## ordered WS1.5Se0.5 [P3m1], substitutional arsenic impurity at the sulfur site (As_{S}) (site 3 of 3), 1 in every 12 substituted
PBE+D3(BJ) results
cell length a: 3.201 angstrom
length of lattice vector c: 12.17 angstrom
doped-site bond distance d_avg, averaged over the 3 nearest neighbours: 2.539 angstrom
relative change in volume per atom: 0.003 %

## Ni4Co3Pt [P4/mmm], substitutional copper impurity at the nickel site (Cu_{Ni}) (next to 4 Co, 4 Ni and 4 Pt), 6.25% Cu substitution
PBEsol results
cell length a: 2.523 angstrom
length of lattice vector c: 14.01 angstrom
doped-site bond distance d_avg, averaged over the 12 nearest neighbours: 2.546 angstrom
relative change in volume per atom: 0.273 %

## Sn6Ge3PbSi2 [C2]
PBE results
cell length a: 13.99 angstrom
lattice constant b: 6.279 angstrom
length of lattice vector c: 8.863 angstrom
density: 5.361 g cm⁻³
mean NN distance: 2.674 angstrom
conventional unit cell angle β: 108.3 degrees

## ordered Sn0.5Si4.5C [Cm]
PBEsol results
cell length a: 12.23 angstrom
lattice constant b: 3.589 angstrom
length of lattice vector c: 10.34 angstrom

## monoclinic BaBiO3 [C2/m]
r2SCAN results
cell length a: 10.65 angstrom
lattice constant b: 6.156 angstrom
length of lattice vector c: 6.214 angstrom
conventional unit cell angle β: 125.3 degrees
experimental value: a = 6.182, b = 6.136, c = 8.663 Å (monoclinic distorted perovskite, ceramic, 300 K, X-ray powder diffraction, on the paper's own axes)

## TiSiC2 [P63mc]
PBEsol results
cell length a: 3.169 angstrom
length of lattice vector c: 10.64 angstrom

## YN, (001)-cut slab, approximately 12 Å thick
LDA results
cell length a: 3.401 angstrom
mean NN distance: 2.329 angstrom
vertical distance between the top and bottom atoms: 9.506 angstrom

## CuPt-ordered GaP0.5As0.5
PBEsol results
cell length a: 3.922 angstrom
length of lattice vector c: 19.22 angstrom

## Ga2CO [P3m1]
PBEsol results
cell length a: 3.301 angstrom
length of lattice vector c: 5.227 angstrom
density: 5.638 g cm⁻³
mean NN distance: 1.968 angstrom
minimum nearest-neighbour distance: 1.937 angstrom

## Na2Si2Se5 [Cmcm]
PBEsol results
cell length a: 13.29 angstrom
lattice constant b: 13.15 angstrom
length of lattice vector c: 10.86 angstrom

## CdZn3Se3Te [Cm]
PBEsol results
cell length a: 15.38 angstrom
lattice constant b: 4.112 angstrom
length of lattice vector c: 7.147 angstrom
conventional unit cell angle β: 117.6 degrees

## Sr2HfTiO6 [I4/m], substitutional zirconium impurity at the titanium site (Zr_{Ti}), 1 in every 4 substituted
PBEsol results
cell length a: 5.631 angstrom
length of lattice vector c: 8.117 angstrom
doped-site bond distance d_avg, averaged over the 6 nearest neighbours: 2.058 angstrom
relative change in volume per atom: 2.004 %

## ordered Hf0.75Ti0.25O2 [Fmm2], substitutional lanthanum impurity at the hafnium site (La_{Hf}) (8-fold site), 1 in every 6 substituted
PBE results
cell length a: 7.281 angstrom
lattice constant b: 7.190 angstrom
length of lattice vector c: 10.85 angstrom
doped-site bond distance d_avg, averaged over the 8 nearest neighbours: 2.445 angstrom
relative change in volume per atom: 6.207 %

## α-PbF2, substitutional bismuth impurity at the lead site (Bi_{Pb}), 1 in every 8 substituted
PBE results
cell length a: 6.579 angstrom
lattice constant b: 3.954 angstrom
length of lattice vector c: 7.826 angstrom
doped-site bond distance d_avg, averaged over the 7 nearest neighbours: 2.421 angstrom
relative change in volume per atom: 0.341 %

## HfTiGe2 [Amm2], Zr substituting for Hf, 12.5% Zr
PBEsol results
cell length a: 7.480 angstrom
lattice constant b: 3.805 angstrom
length of lattice vector c: 4.775 angstrom
doped-site bond distance d_avg, averaged over the 12 nearest neighbours: 2.964 angstrom
relative change in volume per atom: 0.095 %

## Ti4GeC3 [P-43m], As substituting for Ge, 1 in 4
PBE results
cell length a: 4.977 angstrom
doped-site bond distance d_avg, averaged over the 4 nearest neighbours: 2.436 angstrom
relative change in volume per atom: -0.017 %

## TaPtS3Se, two-dimensional structure
PBEsol results
cell length a: 3.418 angstrom
lattice constant b: 5.875 angstrom
mean NN distance: 2.418 angstrom
vertical distance between the top and bottom atoms: 3.240 angstrom
average distance between Se and its 3 nearest neighbours: 2.580 angstrom

## Heusler TiFe2Sn [Fm-3m]
LDA results
cell length a: 5.903 angstrom
density: 8.987 g cm⁻³
mean NN distance: 2.556 angstrom
average distance between Sn and its 8 nearest neighbours: 2.556 angstrom
experimental value: a = 6.074 Å (diffraction)

## MgO [Fm-3m], Cu substituting for Mg, 1 in 27
r2SCAN results
cell length a: 4.196 angstrom
doped-site bond distance d_avg, averaged over the 6 nearest neighbours: 2.126 angstrom
relative change in volume per atom: 0.110 %

## ordered Ge0.125Si0.875 [P-43m]
PBEsol results
cell length a: 5.457 angstrom

## Co2Ni2SiGe [Pm]
PBE results
cell length a: 5.070 angstrom
lattice constant b: 3.746 angstrom
length of lattice vector c: 7.160 angstrom

## MgZn2S2Se [P3m1], substitutional iodine impurity at the selenium site (I_{Se}), +1.5% biaxial strain in the (0001) plane (indexed on the ordered cell), 1 in 4
PBE results
cell length a: 4.040 angstrom
length of lattice vector c: 9.877 angstrom
doped-site bond distance d_avg, averaged over the 4 nearest neighbours: 2.849 angstrom
relative change in volume per atom: 2.404 %

## LiC6 [P6/mmm], (0001) biaxial strain, ε∥ = -3%
PBEsol results
cell length a: 4.180 angstrom
experimental value: unstrained LiC6 (P6/mmm): a = 4.32, c = 3.7 Å (in situ neutron powder diffraction)

## TiNbCN [P4/mmm], substitutional tungsten impurity at the niobium site (W_{Nb}), 1 in every 8 substituted
PBEsol results
cell length a: 3.072 angstrom
length of lattice vector c: 4.312 angstrom
doped-site bond distance d_avg, averaged over the 6 nearest neighbours: 2.149 angstrom
relative change in volume per atom: -0.544 %